CdRh2Ge (space group #123), (110) facet / r2SCAN / work function Φ: 4.5 eV
Al2NiNd (space group #63), (010) facet / learned potential, on a structure that it relaxed and DFT didn't / hydrogen adsorption energy predicted by a machine-learning interatomic potential on a structure optimised by the potential rather than by DFT: -0.71 eV / nitrogen adsorption energy predicted by a machine-learning interatomic potential on a structure optimised by the potential rather than by DFT: -1.84 eV / ΔΔE_ads(H − N) with both relaxation and energies from a machine-learning interatomic potential and no DFT relaxation: 1.13 eV
Au3I2Br (space group Cmme) / r2SCAN+rVV10 / formation energy from the elements: -0.1 eV per atom
SrK2Br3Cl (space group #5) / r2SCAN / cell volume per atom: 31 Å^3/atom
Ti2PbO6 (space group #162) / r2SCAN+rVV10 / magnetic moment per atom: 0.0 μ_B/atom
cubic potassium fluorosilicate (space group #225) / r2SCAN / cell volume per atom: 14 Å^3/atom [expt.: volume 14.95 Å³/atom (298 K, diffraction)]
CaPoO3 (space group Pnma) / r2SCAN / formation energy from the elements: -1.9 eV per atom
GaP:Mg (N_Mg = 1×10¹⁵ cm⁻³, ε = +0.5%) / VASP (r2SCAN) / binding energy Eb: 45.5 meV / rms radius r_rms: 2.47 nm
Ca2Sr4Se3Cl6 (space group #157) / r2SCAN+rVV10 / cell volume per atom: 28 Å^3/atom
BaHfB2O6 (space group #148) / r2SCAN+rVV10 / formation energy from the elements: -3.2 eV per atom
GeAsSe (space group Pnna) / r2SCAN+D4 / cell volume per atom: 26 Å^3/atom [expt.: volume 24.94 Å³/atom (diffraction)]
ZrAsP (space group P4/nmm) / r2SCAN / cell volume per atom: 18 Å^3/atom
CuPtCo2 (space group #166) / r2SCAN (remark: the magnetic order is undecided) / magnetic moment per atom: 1.0 μ_B/atom
RhBa (space group #62) / r2SCAN / ρ_calc: 6.62 g/cm3 / signed distance to the hull of all other phases (positive above): 5 meV per atom / cohesive energy per atom: 3.95 eV per atom / density of states at the Fermi energy: 0.44 per eV per atom
TiC on nitride planes Al·Al·Al·Al·Al·Al·Al·Al·Al·Al·Al on GaN at +0% strain, In in channel plane 3 / our DFT code (PBE) (remark: planes in order from the GaN) / sheet density: 12.1 10¹²/cm² / mean energy barrier height: 2.22 eV / smallest out-of-plane buckling of a nitride atomic layer: 0.58 angstrom / 2DEG depth: 5.93 angstrom / sub-band splitting: 0.922 eV
Bi2Pt3Se2 (space group #199), (100) facet / r2SCAN / specific surface energy: 0.6 J/m2
Rh5Y2B2Sb (space group #127) / PBEsol / formation energy from the elements: -0.8 eV per atom
SnCa2S4 (space group #227) / the learned potential PET-MAD, at its own relaxed structure and not DFT's / MLIP-optimized volume: 25.32 Å^3/atom / formation energy ΔEf predicted by a machine-learned interatomic potential (MLIP) for its own relaxed structure: -1.537 eV per atom / energy above the convex hull after relaxation with a machine-learned potential alone: 79 meV per atom
cubic antiperovskite Sr3AsN, (100) facet / r2SCAN+rVV10 (remark: may be polar) / specific surface energy: 0.9 J/m2
fluorite neptunium(IV) oxide / HSE06 / calculated Eg^dir: 2.98 eV / ρ_calc: 11.27 g/cm3 [expt.: density 11.11 g/cm³ (cubic)]
SnSe grown at 300 °C (anion share 0.98) with Na at a doping level of 10^18.35 cm⁻³ / HSE (33% exact exchange) / acceptor level above the valence band maximum: 0.00300 eV
Zr11Te8 (space group #12) / r2SCAN+rVV10 / formation energy from the elements: -0.9 eV per atom
CaLiH3 (space group #221) / evGW0 / calculated bandgap energy: 3.5 eV
LaTlTeSe (space group #156) / r2SCAN / cell volume per atom: 36 Å^3/atom